Calculations on beta-InSe (P6_3/mmc) (P63/mmc starting geometry) with rVV10 yield a volume of 30.9 Å³/atom.
Calculations on AlCsS2 (C2/c) with evGW0@r²SCAN yield a computed smallest direct gap of 5.641 eV.
With PET-MAD-S 1.6 (machine-learned potential), we obtain for PtY2 (Pnma) (under biaxial strain of +2% in the (100) plane) a volume of 25.3 Å³/atom.
With r²SCAN+rVV10, we obtain for C2H8MnN2O4Te2 (P21/c) (at 8 GPa) a computed band gap of 1.68 eV.
Calculations on Co5Zr (F-43m) with r2SCAN yield a net magnetic moment of 1.28 μB/atom.
With OFR2, we obtain for SnReTeS2Se (Cm) a density of states within about 0.4 eV of the Fermi level of 0.403 states/eV per atom.
Calculations on CoCaNaH6 (F-43m) with PBEsol yield a Poisson's ratio (Hill average) of 0.214, a longitudinal speed of sound in a polycrystal of 5.954 km/s, a transverse speed of sound in a polycrystal of 3.590 km/s and an elastic Debye temperature of 564.7 K.
With r2SCAN, we obtain for C15 LaNi2 (Fd-3m) (remark: without LO-TO splitting) a highest zone-center phonon frequency of 215 cm-1.
Experiment gives unstrained RuLa2LiO6 (P21/c) an ordered moment of 2.2 μB (for Ru, give or take 0.2, by neutron diffraction). With PBEsol, we obtain for RuLa2LiO6 (C2/m) (under biaxial strain of -1.2% in the (001) plane) a largest spin moment on one atom of 1.428 μB, an energy relative to the unstrained cell of 2.545 meV/atom and a mean in-plane stress, positive in tension of -2.787 GPa.
When C5H5Br2N (Pca21) at ambient pressure is measured, the volume is 13.59 Å³/atom (293 K, diffraction). With PET-MAD-S 1.6+D3(BJ) (machine-learned potential), we obtain for C5H5Br2N (Pca2_1) (at 6 GPa) a volume of 10.3 Å³/atom.
Calculations on Zr2Sn3S6Se4 (P3m1) with LDA (remark: doubtful: it includes the strain energy of another functional's geometry) yield a formation energy of -0.87 eV/atom.
With PBEsol, we obtain for Ni4Cu3Co (P4/mmm) a volume of 10.7 Å³/atom.
With LDA, we obtain for VCsBr6 (F-43m) a formation energy of -1.52 eV/atom.
Experiment gives RuSi (P213) a band gap of 0.26 eV (electrical transport). Calculations on FeSi-type RuSi (P213) with HSE06 yield a computed band gap of 0.75 eV.
With r2SCAN, we obtain for CuPtSr2 (P6_3/mmc) a volume of 32.1 Å³/atom.
With Stillinger-Weber (force field), we obtain for ZnCd5Se5Te (Pmm2) a volume of 27.8 Å³/atom.